Calculated properties

| Crystal | Space group | System | Theory | Remark | Result | measured |
|---|---|---|---|---|---|---|
| Sc4SbS2 | Cmcm | - | vdW-DF-cx | - | calculated band gap 0.00 eV | - |
| 4Hc-tantalum diselenide | - | Se-site Si (site 2 of 4), 12.5% Si | MS2 | - | density of states within about 0.4 eV of the Fermi level 0.599 states/eV per atom | - |
| Sr4GeTeI2 | P2/m | Ge-site As, 1 in 4 | rev-vdW-DF2 | doubtful: it includes the strain energy of another functional's geometry | substitution energy -1.44 eV | - |
| TiCr2 | Fd-3m | Rh substituting for Ti, 1 in 8 | optB88-vdW | doubtful: it includes the strain energy of another functional's geometry | substitution energy 0.54 eV | - |
| Au3Ag7Ga | P3 | Ni substituting for Ag (next to 7 Ag, 2 Au and 2 Ga), 1 in 21 | MACE-MPA-0 (machine-learned potential) | - | substitution energy 0.47 eV | - |
| Yb2CdS4 | I41/amd | neutral Cd monovacancy, 28-atom cell | rev-vdW-DF2 | - | density of states within about 0.4 eV of the Fermi level 0.411 states/eV per atom | - |
| Ta3Au | P4/mmm | neutral Au monovacancy, 32-atom cell | AM05 | - | density of states within about 0.4 eV of the Fermi level 0.894 states/eV per atom | - |
| Ta3GaN | Cmcm | - | r²SCAN+SOC | doubtful: it includes the strain energy of another functional's geometry | formation energy -0.72 eV/atom | - |
| TiTa2Ru4Al | P4/mmm | - | hybrid DFT (HSE06) | - | calculated band gap 0.00 eV | - |
| NbWS4 | P1 | neutral H at an interstitial site, 36-atom cell | HSE06+D3(BJ) | - | density of states within about 0.4 eV of the Fermi level 0.271 states/eV per atom | - |
| AgPbAsS3 | P21/c | (001) face, 10.9 Å film | SCAN | doubtful: it includes the strain energy of another functional's geometry | surface energy 0.30 J/m2 | - |
| SrZnO2 (strontium zinc oxide) | P3121 | - | DFT-PBEsol | - | volume 15.0 Å³/atom | SrZnO2 (Pnma): volume = 13.90 Å³/atom (diffraction) |
| Na3Ba3PBi2 | P-62m | - | GW (G0W0@r²SCAN) | - | calculated smallest direct gap 1.151 eV | - |
| MnPd2O6 | P-31m | isolated sheet, 1 layer | rVV10 | - | formation energy -0.84 eV/atom | - |
| Sc2MnNiO6 | P21/c | - | DFT-PBEsol | not the ground state | calculated band gap 0.42 eV | - |
| Ta8Pd | - | (100)-oriented film, about 10 Å thick, with Nb for the outermost Ta | DFT-PBEsol | - | mean distance to the nearest neighbour 2.709 Å; height between the outermost atoms 7.822 Å; distance from a replaced site to the nearest atom of the rest of the film 2.760 Å | - |
| Sr2ZnNAs | P21/m | - | PET-MAD-S 1.6 (machine-learned potential) | - | shear modulus (Hill average) 34.24 GPa; Young's modulus (Hill average) 84.69 GPa; Poisson's ratio (Hill average) 0.237; longitudinal speed of sound in a polycrystal 4.528 km/s; transverse speed of sound in a polycrystal 2.659 km/s; elastic Debye temperature 310.4 K | - |
| Co4AlB | I422 | - | OFR2 | - | density of states within about 0.4 eV of the Fermi level 1.006 states/eV per atom; spin polarisation near the Fermi level -59.62 %; largest spin moment on one atom 1.287 μB | - |
| Y6PdBi2 | P-62m | - | DFT-PBEsol | - | bulk modulus 62 GPa | - |
| 6R-tantalum(IV) sulfide | R3m | Ta-site Au (site 1 of 2), 1 in 8 | DFT (r2SCAN) | - | density of states within about 0.4 eV of the Fermi level 0.488 states/eV per atom | - |
| PuPb2 | I41/amd | neutral native Pb interstitial, 24-atom cell, Pb-rich | DFT-PBEsol | doubtful: the cell, or its vacuum, may be too small for this result | formation energy 2.12 eV | - |
| K2H2AlOF5 | Cmcm | Al-site Ge, 1 in 4 | DFT (LDA) | - | net spin moment of the cell 1 μB; largest spin moment on one atom 0.705 μB | - |
| Sc3MoN4 | P2/c | neutral Sc monovacancy (site 2 of 3), 32-atom cell | DFT (r2SCAN) | - | mean outward shift of the defect site's first shell of neighbours 0.126 Å; largest shift of a host atom 0.251 Å | - |
| Ba2WO3F4 | Cc | - | optB88-vdW | - | calculated widest gap near the Fermi level 3.838 eV; calculated gap between filled and empty levels 3.838 eV | - |
| PdAu2Sn4 | C2/m | (110) face, 3.9 Å film | hybrid DFT (HSE06) | - | calculated band gap 0.00 eV | - |
| BaSr2S3 | C2/c | - | hybrid DFT (HSE06) | - | calculated band gap 3.32 eV | - |
| Ni2AuIn | I-4m2 | (100) face, 3.8 Å film | DFT-PBEsol | - | surface energy 1.47 J/m2 | - |
| Sc2SiBr2 | C2/m | - | r²SCAN+D3(BJ) | - | lattice constant a 6.619 Å; lattice constant b 3.822 Å; lattice constant c 9.841 Å; density 3.803 g/cm³; mean distance to the nearest neighbour 2.719 Å; mean distance from Si to its 6 nearest neighbours 2.680 Å | - |
| TiCoP | Pnma | - | r²SCAN+rVV10 | - | volume 11.9 Å³/atom | - |
| Hf3ZrRu4 | Pmmm | - | TM | - | density of states within about 0.4 eV of the Fermi level 0.273 states/eV per atom | - |
| RbAuTe | P63/mmc | (11-20) surface, 7.0 Å film | DFT (r2SCAN) | - | mean distance to the nearest neighbour 2.943 Å; distance between the film's outermost nuclei 5.157 Å; shortest distance between two atoms 2.613 Å | - |
| Zn4SeTe3 | P-43m | Se-site P, 1 in 4 | DFT (r2SCAN) | doubtful | substitution energy 1.65 eV | - |